Calculated properties

tetragonal tritin tetroxide [P4₂/mbc, no. 135]
functional: DFT-HSE06
volume: 16.8 Å3/atom

orthorhombic Sc₂HfNbC₂N₂ [Cmmm, no. 65]
functional: DFT-r2SCAN
volume: 11.6 Å3/atom

cubic barium digermanide [P4₃32, no. 212]
functional: DFT-r2SCAN
volume: 27.9 Å3/atom
observed: BaGe2 (I41/amd): volume 27.76 Å³/atom (diffraction)

orthorhombic Zr₅Ge₄ [Cmce, no. 64]
functional: DFT-r2SCAN
volume: 19.7 Å3/atom